Compound  Symmetry  System  Theory  Result  experimental value
rock-salt CdS  Fm-3m, cubic  -  MACE-MPA-0 (machine-learned potential)  cell volume per atom 21 Å3/atom  CdS (F-43m): volume = 24.81 Å³/atom (diffraction)
FeO6SbSr3  R-3c, rhombohedral  -  PBE+U  magnetic moment per atom 0.4 μB/atom  -
hcp Cu  P63/mmc  started as P-3m1  GFN1-xTB (tight binding)  energy relative to hcp 0.010 meV per atom  -
F2S2SiSr  Pmn21, orthorhombic  -  rev-vdW-DF2  cell volume per atom 20 Å3/atom  -